First-principles data

At the r²SCAN+U+rVV10 level, Sr$_3$CuO$_6$ (P2$_1$/c, no. 14) shows a largest atomic moment of 0.57 μB, a magnetisation of 0.00 T and a lead of parallel spins over the best other order of -153 meV per magnetic atom.

At the DFT-r2SCAN level, Pb2VO4 (P42/mbc) shows a largest atomic moment of 0.82 μB, a magnetisation of 0.11 T and a lead of parallel spins over the best other order of 1 meV per magnetic atom.

According to DFT-r2SCAN, ZnNi$_4$Y (P$\bar{6}$m2, no. 187) (remark: the magnetic order is undecided) has a largest atomic moment of 0.08 μB, a magnetisation of 0.03 T, a size of the spin polarisation at Fermi level of 23 % and a lead of parallel spins over the best other order of 0.0 meV per magnetic atom.

At the HSEsol level, Zn30GeTe24S5 (C2) (remark: the magnetic order is undecided) shows a largest atomic moment of 0.33 μB and a magnetisation of 0.01 T.

At the DFT-r2SCAN level, RuHf$_{29}$N$_{40}$ (C2/m, no. 12) (remark: the magnetic order is undecided) shows a largest atomic moment of 1.09 μB, a magnetisation of 0.03 T and a lead of parallel spins over the best other order of 0.0 meV per magnetic atom.

At the r²SCAN+U level, TaTi$_5$AlMnO$_{16}$ (Cmm2, no. 35) shows a largest atomic moment of 2.59 μB, a magnetisation of 0.00 T and a lead of parallel spins over the best other order of -3 meV per magnetic atom.

At the r²SCAN0 level, Sr3Y8CuF32 (Pm) (remark: the magnetic order is undecided) shows a largest atomic moment of 0.84 μB and a magnetisation of 0.02 T.

According to DFT-r2SCAN, LaBa$_2$CsGe$_4$ (Pmmn, no. 59) (remark: the magnetic order is undecided) has a largest atomic moment of 0.14 μB, a magnetisation of 0.04 T and a size of the spin polarisation at Fermi level of 22 %.

According to r²SCAN+U+rVV10, CuSiO$_3$ (P6$_3$/m, no. 176) (remark: the magnetic order is undecided) has a largest atomic moment of 0.74 μB, a magnetisation of 0.00 T and a lead of parallel spins over the best other order of -1 meV per magnetic atom.

According to DFT-r2SCAN, Nb$_4$RbO$_{10}$ (P2$_1$/c, no. 14) (remark: the magnetic order is undecided) has a largest atomic moment of 0.11 μB, a magnetisation of 0.04 T, a size of the spin polarisation at Fermi level of 38 % and a lead of parallel spins over the best other order of 3 meV per magnetic atom.

At the r²SCAN+U level, Fe$_8$Ca$_7$LiTe$_8$O$_{48}$ (P1, no. 1) (remark: the magnetic order is undecided) shows a largest atomic moment of 3.40 μB.

At the r²SCAN+rVV10 level, Ga38As33 (P31m) (remark: the magnetic order is undecided) shows a largest atomic moment of 0.08 μB, a magnetisation of 0.02 T and a size of the spin polarisation at Fermi level of 37 %.

At the DFT-r2SCAN level, V$_3$CuN$_2$ (P$\bar{6}$m2, no. 187) shows a largest atomic moment of 0.88 μB, a magnetisation of 0.00 T, a size of the spin polarisation at Fermi level of 0.00 % and a lead of parallel spins over the best other order of -24 meV per magnetic atom.

According to r²SCAN+U, NiSr$_2$O$_4$ (I4/mmm, no. 139) has a largest atomic moment of 0.85 μB, a magnetisation of 0.00 T, a size of the spin polarisation at Fermi level of 100 % and a lead of parallel spins over the best other order of 9 meV per magnetic atom.

At the DFT-r2SCAN level, Ga$_2$Sc$_3$Fe$_2$O$_{10}$ (R$\bar{3}$m, no. 166) (remark: the magnetic order is undecided) shows a largest atomic moment of 3.46 μB and a magnetisation of 0.00 T.

At the DFT-r2SCAN level, L12 PdNi$_3$ shows a largest atomic moment of 0.88 μB, a magnetisation of 0.67 T, a size of the spin polarisation at Fermi level of 78 % and a lead of parallel spins over the best other order of 89 meV per magnetic atom. When Ni0.75Pd0.25 (alloy, Fm-3m) is measured, the saturation moment per atom is 0.59 μB.

According to DFT-HSE06, Ni3Sn2 (Pnma) has a largest atomic moment of 0.44 μB and a magnetisation of 0.14 T.

According to DFT-r2SCAN, Al$_{10}$Cu$_3$Fe$_{14}$Si (Pmm2, no. 25) has a largest atomic moment of 2.79 μB, a magnetisation of 0.00 T and a size of the spin polarisation at Fermi level of 0.00 %.

At the DFT-r2SCAN level, Ti$_8$Cs$_3$O$_{16}$ (C2/m, no. 12) (remark: the magnetic order is undecided) shows a largest atomic moment of 0.32 μB, a magnetisation of 0.09 T, a size of the spin polarisation at Fermi level of 100 % and a lead of parallel spins over the best other order of 0.0 meV per magnetic atom.

At the DFT-r2SCAN level, Ag4VWO8 (F-43m) (remark: the magnetic order is undecided) shows a largest atomic moment of 0.12 μB, a magnetisation of 0.06 T, a size of the spin polarisation at Fermi level of 74 % and a lead of parallel spins over the best other order of 3 meV per magnetic atom.

According to DFT-r2SCAN, Mo$_3$Gd$_{25}$O$_{48}$ (R$\bar{3}$, no. 148) (remark: the magnetic order is undecided) has a largest atomic moment of 6.82 μB, a magnetisation of 1.86 T, a size of the spin polarisation at Fermi level of 100 % and a lead of parallel spins over the best other order of 1 meV per magnetic atom.

At the DFT-HSE06 level, kagome-staircase V$_2$Ni$_3$O$_8$ (remark: the magnetic order is undecided) shows a largest atomic moment of 1.70 μB, a magnetisation of 0.17 T and a lead of parallel spins over the best other order of 0.0 meV per magnetic atom. When it is measured, the ordered moment is 2.4 μB (single crystal, for Ni, 0.1 K, single-crystal neutron diffraction).

At the DFT-r2SCAN level, Ta$_2$TiN$_3$ (P6$_3$/mmc, no. 194) shows a largest atomic moment of 0.47 μB, a magnetisation of 0.00 T, a size of the spin polarisation at Fermi level of 0.00 % and a lead of parallel spins over the best other order of -9 meV per magnetic atom.

According to DFT-r2SCAN, Ni$_5$VGe$_3$ (P6$_3$/mcm, no. 193) has a largest atomic moment of 1.52 μB, a magnetisation of 0.00 T, a size of the spin polarisation at Fermi level of 0.00 % and a lead of parallel spins over the best other order of -138 meV per magnetic atom.